DFT results

r²SCAN+D4 run on ordered Sb₂S₀.₅Te₂.₅ (P1), Sbᵢ× defect, 30 atoms per supercell, pure elements as reference (remark: doubtful: it includes the strain energy of another functional's geometry) finished: defect formation energy = 1.74 eV
r²SCAN run on ordered W₀.₅Mo₀.₅Se₂ (Pmma), V_{Se}× defect (next to 1 Mo and 2 W), periodic cell with 24 atoms finished: computed widest gap near the Fermi level = 0.564 eV, computed gap between filled and empty levels = 0.564 eV [experiment: W0.5Mo0.5Se2 (monolayer, P63/mmc): optical gap = 1.65 eV (monolayer, 12 K, photoluminescence)]
GGA-PBE run on AlSb (I-4m2), V_{Al}× defect, in-plane strain: +1.6% biaxial, plane: (001), cell size: 54 atoms, μ_Al at the Al-rich limit (remark: doubtful: it includes the strain energy of another functional's geometry) finished: defect formation energy = 2.25 eV
GGA-PBE run on karrooite (MgTi2O5) (Cmcm) finished: lattice constant a = 3.753 Å, lattice constant b = 9.815 Å, lattice constant c = 10.12 Å, density = 3.562 g/cm³, mean distance to the nearest neighbour = 1.899 Å, shortest distance between two atoms = 1.811 Å [experiment: a = 3.745, b = 9.728, c = 9.99 Å (diffraction, on the paper's own axes), density = 3.66 g/cm³]
r²SCAN0 run on Ge₂BiSbTe₅ (Cm) (remark: doubtful) finished: computed widest gap near the Fermi level = 1.165 eV, computed gap between filled and empty levels = 1.165 eV
GGA-PBEsol run on PbSiCTe, sheet (remark: doubtful) finished: electron affinity = 3.78 eV
GGA-PBEsol run on MoPt2-type VPt2 (Immm), (010) surface, 7.6 Å film (remark: doubtful: it includes the strain energy of another functional's geometry) finished: surface energy = 3.04 J/m²
PET-OMAD-S (machine-learned potential) run on Ga₃AsP₂ (P4mm) finished: volume = 17.7 Å³ per atom
PBE+D3(BJ) run on HfSSe (P6₃mc), sheet, number of layers: 1 finished: electron affinity = 5.59 eV
AM05 run on Mg₂GeSiO₆ (R3) finished: computed widest gap near the Fermi level = 4.354 eV, computed gap between filled and empty levels = 4.354 eV
r²SCAN+rVV10 run on thortveitite-type Cd₂As₂O₇, Cl_{O} defect (site 2 of 3), 1-in-21 replacement (remark: doubtful: it includes the strain energy of another functional's geometry) finished: substitution energy = 2.50 eV
PBE+D3(BJ) run on W2SSe3 (Pmc21), sheet, 2 layers (remark: doubtful) finished: mean electron mass = 0.74 electron masses
r²SCAN run on (11-20)-oriented ordered Zr₀.₅Ti₀.₅N surface (R-3m), 4.7 Å thick layer finished: surface energy = 2.90 J/m²
r²SCAN+D3(BJ) run on (1 1 0)-oriented SrCaSbI surface (P4/mmm), 13.2 Å thick layer finished: electron affinity = 2.95 eV
r²SCAN run on NaScO₂ (I4₁/amd), Zr_{Sc} defect, 1-in-8 replacement (remark: doubtful: the moment doesn't fit the electron count, so bands are partly filled on this k-mesh) finished: computed widest gap near the Fermi level = 3.912 eV, computed gap between filled and empty levels = 0.000 eV
revPBE run on TiNi₂AuZn₂ (P4mm) finished: volume = 14.1 Å³ per atom
r²SCAN run on Cd3Hg3Se2Te4 (P1), Cl substituting for Se (site 1 of 2), 1 in 4 finished: lattice constant a = 4.615 Å, lattice constant b = 7.905 Å, lattice constant c = 12.08 Å, mean distance from the doped site to its 4 nearest neighbours = 3.024 Å, change in volume per atom = 2.722 %
GGA-PBE run on Ge2MoCrTe6 (R3), sheet, 1 layer finished: electron affinity = 4.79 eV
PBE+D3(BJ) run on NbWMo₂S₈ (Pmm2), V_{S}× defect (site 4 of 4), periodic cell with 24 atoms finished: density of states within about 0.4 eV of the Fermi level = 0.237 states/eV per atom
GGA-PBE run on Sr₅Sb₂PO₁₂ (P-1) (remark: doubtful: the cell and its end members may not have kept one structure) finished: energy of mixing from Sr5Sb3O12 and Sr5P3O12 in the P-1 structure = 84.35 meV/atom
GGA-PBEsol run on (1 0 0)-oriented HfTa₄C₅ surface (C2/m), 18.3 Å thick layer finished: density of states within about 0.2 eV of the Fermi level = 0.326 states/eV per atom
r²SCAN+rVV10 run on alpha-SnO (P4/nmm), sheet, 3 layers finished: computed smallest direct gap = 2.154 eV [experiment: bulk SnO (P4/nmm): smallest direct gap = 2.27 eV]
LDA run on MoTe2, neutral Mo vacancy in a sheet, 36-atom cell, Te-rich finished: defect formation energy = 3.37 eV
GGA-PBEsol run on (11-20)-oriented BeZn₂S₃ surface (P3m1), 3.7 Å thick layer finished: surface energy = 0.41 J/m²